First-principles data

Formula	Space group	Functional	Volume [Å³ per atom]	lab value
Co2V3Si	Fd-3m	DFT (r2SCAN)	12.2	-
FeNa4OF4	P-1	r2SCAN+U	11.9	-
Al3CoY3Si2	P-62m	DFT (r2SCAN)	18.8	-
ZrCo2Be	Fm-3m	DFT-PBE	12.6	-
SnNiLa5As	Fmmm	DFT (r2SCAN)	29.9	-
Cr2F5	C2/m	DFT-PBE	14.7	Cr2F5 (C2/c): volume = 12.87 Å³/atom (diffraction)
FeLi3Sb2	I-42d	DFT (r2SCAN)	21.6	-
NiAs-type MnSe	-	r2SCANh	20.1	MnSe (P63mc): volume = 24.70 Å³/atom (diffraction)